Calculated properties

orthorhombic Cd2ZnS2Se [Imm2], -0.8% biaxial strain in the (010) plane
functional: LDA
atomic volume: 23.2 Å³/atom

tetragonal IrCo2NiCu4 [P4/mmm]
functional: PBEsol
magnetic moment per atom: 0.52 μ_B/atom

Ti3MoSi2C6 [C2], +2% biaxial strain in the (001) plane
functional: PBEsol
atomic volume: 12.1 Å³/atom

tetragonal tin disulfide [I4/m], -0.75% uniaxial strain along [001]
functional: PBEsol
cell parameter a: 13.14 Å
lattice constant c: 3.689 Å
density: 3.815 g/cc
mean NN distance: 2.522 Å
shortest S–X distance (X in the first shell): 2.503 Å
longest S bond length in the first coordination shell: 2.639 Å
observed: unstrained SnS2 (P-3m1): density = 4.5 g/cm³ (288 to 298 K)

monoclinic germanium dioxide [C2/c], -0.8% biaxial strain in the (001) plane
functional: PET-OMat-S (machine-learned potential)
atomic volume: 16.4 Å³/atom
observed: unstrained GeO2 (P42/mnm): volume = 9.22 Å³/atom (diffraction)

hexagonal Ga2NCl [P-6m2]
functional: r2SCAN+rVV10
atomic volume: 19.9 Å³/atom

orthorhombic Pb2HgSe2Te [Immm]
functional: r2SCAN
E_f: -0.41 eV atom⁻¹

WSSe, nanosheet
functional: GFN1-xTB (tight binding)
average in-plane Young's modulus Y_2D: 104.5 N/m

orthorhombic NiAg2 [Immm]
functional: PET-OMat-S (machine-learned potential)
remark: without LO-TO splitting
highest phonon wavenumber at q = 0 (without LO–TO splitting): 185 cm-1

Al2PAs [Cc]
functional: SCAN
theoretical lowest direct bandgap: 1.761 eV

rhombohedral HfZr2Ge2O10 [R-3m]
functional: PBE
density: 7.049 g/cc
mean NN distance: 2.124 Å
cell parameter a: 3.530 Å
lattice constant c: 43.62 Å
average nearest-neighbor distance at the 8-coordinate Ge site: 2.121 Å

trigonal ZnPbSeTe [P3m1]
functional: PBE
direction-averaged hole mass m_h (harmonic mean): 0.401 m0

cubic PdCuCoSn [F-43m], at 5 GPa
functional: PBE
average DOS within approximately ±0.2 eV of the Fermi level: 1.303 states/eV per atom
avg. Fermi velocity v_F: 2.425 10⁵ m/s
spin polarisation of the electronic states near the Fermi level: -69.79 %
largest atomic spin magnetic moment: 1.361 μB

hcp Tc [P63/mmc]
functional: vdW-DF-C09
theoretical E_gap: 0.00 eV
observed: band gap = 0 eV (a metal, no gap)

ZnCNi3 [Pm-3m], +1% biaxial strain in the (001) plane
functional: PBEsol
atomic volume: 10.5 Å³/atom

orthorhombic K2AuF5 [Cmcm]
functional: r2SCAN+D4+SOC
remark: doubtful
direction-averaged hole mass m_h (harmonic mean): 2.822 m0

bcc iron
functional: revPBE
second-order elastic constant C12: 137.2 GPa
second-order elastic constant C44: 89.43 GPa
largest atomic spin magnetic moment: 2.287 μB
ν_VRH: 0.312
longitudinal wave velocity of the polycrystalline aggregate: 5.899 km s⁻¹
polycrystalline transverse sound velocity: 3.082 km s⁻¹
observed: C12 = 141 GPa (α, single crystal), C44 = 112 GPa (bcc, extrapolated to 0 K), ordered moment = 2.175 μB (α, for Fe, 300 K, spin moment), Poisson's ratio = 0.279 (polycrystal), longitudinal speed of sound = 6.064 km/s (298 K), transverse speed of sound = 3220 m/s

gamma-VH2 [Fm-3m]
functional: PBEsol
avg. Fermi velocity v_F: 3.555 10⁵ m/s
Voigt–Reuss–Hill shear modulus: 97.95 GPa
Young's modulus (Voigt–Reuss–Hill average): 250.9 GPa
second-order elastic constant C11: 312.1 GPa
second-order elastic constant C12: 130.0 GPa
second-order elastic constant C44: 102.9 GPa

CoPdNi [P3m1], +1.5% biaxial strain in the (11-20) plane
functional: PBEsol
average DOS within approximately ±0.2 eV of the Fermi level: 1.227 states/eV per atom
avg. Fermi velocity v_F: 3.030 10⁵ m/s
spin polarisation of the electronic states near the Fermi level: -71.03 %
largest atomic spin magnetic moment: 1.825 μB
elastic strain energy: 6.367 meV atom⁻¹
avg. in-plane stress (+ = tension): 5.701 GPa

gallium telluride, nanosheet
functional: r2SCAN+D3(BJ)
ionization potential: 5.52 eV

orthorhombic LaCuGa2 [Cmmm], at 9 GPa
functional: rev-vdW-DF2
average DOS within approximately ±0.2 eV of the Fermi level: 0.701 states/eV per atom

hexagonal HfVAlC [P-6m2], P3m1 order with 0% unlike pairs
functional: LDA (VWN)
average DOS within approximately ±0.4 eV of the Fermi level: 0.510 states/eV per atom

monoclinic YLuCl6 [C2], +1% uniaxial strain along [100], other dimensions held
functional: PBE+D3(BJ)
elastic strain energy: 0.267 meV atom⁻¹
axial stress under uniaxial loading (tensile positive): 0.289 GPa

tetragonal CdCu [P4mm]
functional: r2SCAN
average DOS within approximately ±0.2 eV of the Fermi level: 0.268 states/eV per atom

tetragonal TiNbCo6 [P4/mmm], +2% uniaxial strain along [001]
functional: PW91
average DOS within approximately ±0.2 eV of the Fermi level: 1.044 states/eV per atom

trigonal RuCoNiSi6 [P3m1], -2.25% uniaxial strain along [0001]
functional: LDA
average DOS within approximately ±0.2 eV of the Fermi level: 0.371 states/eV per atom

TaMo2C3 [P-6m2], -0.8% uniaxial strain along [0001]
functional: PBE
average transverse strain: 0.161 %

orthorhombic Li8PbGeO8 [Amm2]
functional: PBE
remark: doubtful
direction-averaged hole mass m_h (harmonic mean): 1.375 m0

CsCl-type cesium bromide, at 3 GPa
functional: LDA
atomic volume: 32.0 Å³/atom

trigonal CaMg2Bi2 [P-3m1], +1% uniaxial strain along [1-100]
functional: PBEsol+D3
remark: without LO-TO splitting
highest phonon wavenumber at q = 0 (without LO–TO splitting): 236 cm-1

tetragonal Fe4Pt5Ni7 [P-4m2]
functional: MACE-MPA-0 (machine-learned potential)
Voigt–Reuss–Hill shear modulus: 94.11 GPa
Young's modulus (Voigt–Reuss–Hill average): 246.2 GPa
second-order elastic constant C11: 297.0 GPa
second-order elastic constant C12: 172.0 GPa
second-order elastic constant C13: 170.5 GPa
second-order elastic constant C33: 304.5 GPa

Sr3PbV2O9 [P-62c]
functional: r2SCAN
magnetic moment per atom: 0.00 μ_B/atom